{"formula": "cubic BN", "case": "based on the r2SCAN crystal structure", "xc": "r2SCAN with independent particles and HSE06's gap, at long wavelengths", "refractive index (RI)": 2.05, "linear birefringence": 0.000, "experiment": "refractive index = 2.12 (cubic); BN (hexagonal layered (hBN), P63/mmc): size of the birefringence = 0.9 (single crystal, at 250 nm, optically negative, imaging spectroscopic ellipsometry)"}